Task: estimate the HISS result for Sr2Cd4AlInSi2 in C2 (under an applied pressure of 1 GPa).
Answer: theoretical band gap 0.00 eV

Experiment gives Ga0.5In0.5P (alloy, F-43m) a band gap of 1.85 eV (direct).
Task: estimate the DD-RSH-CAM result for chalcopyrite InGaP2.
Answer: theoretical band gap 1.88 eV

Measurements on AgScO2 (R-3m) find an optical gap of 3.8 eV (powder, diffuse reflectance).
Task: estimate the GW (G₀W₀@LDA) result for AgScO2 in P63/mmc.
Answer: theoretical band gap 3.59 eV

Task: estimate the DFT-r2SCAN result for CdMg4S4Se in I-4m2 (-3% biaxial strain in the (110) plane).
Answer: theoretical band gap 3.15 eV